Computed values

compound; symmetry; method; remark; result; observed
SrTaAsO6; P312; mBJ; -; calculated lowest direct bandgap 4.522 eV; -
RuZrN2; C2/m; r2SCAN; -; average nearest-neighbor distance at the 6-coordinate Ru site 2.185 Å; -
ZrTiCoSi2; I-4m2; PBEsol; -; "transverse wave speed c_T in a polycrystalline solid 3.020 km/s; Debye temperature from elastic constants 410.4 K"; -
Hg2SO4; P2/c; r²SCAN+D3(BJ); -; mean atomic volume 17 Å³/atom; volume 16.59 Å³/atom (295 K, diffraction)
Mg3Rh4Ga; P4/mmm; HSE06; -; bulk modulus B 144 GPa; -
RbMnBi; P4/nmm; rev-vdW-DF2; -; mean atomic volume 32 Å³/atom; -
GeS2; P21/c; r2SCAN; doubtful; hole effective mass (harmonic mean over directions) 1.724 m_e; -
Cd5Mg2Se2Te5; R3m; PBEsol; -; ΔE_f -0.6 eV atom⁻¹; -